DFT results

bcc Fe [Im-3m], (111) surface, 5.6 Å film | DFT-PBEsol | electron work function 4.11 eV; vs measured: work function = 4.81 eV ((111) face)
cubic lithium aluminum cobalt selenide (LiAlCo4Se8) [F-43m, cubic], neutral Li(Co), 28-site supercell | DFT-PBEsol | average outward displacement of the defect's nearest neighbors 0.174 Å | largest displacement magnitude among host-lattice atoms 0.337 Å
rhombohedral GeMg2O6Ti [R3, rhombohedral], F(O) (site 2 of 2), substituted fraction x = 1/24 | SevenNet-0 (machine-learned potential) | substitution energy E_sub -0.22 eV
Fe2CoNiB2 [Fmm2], (110) surface, 3.6 Å film | DFT-PBE (remark: doubtful: it includes the strain energy of another functional's geometry) | E_surf 2.55 J m⁻²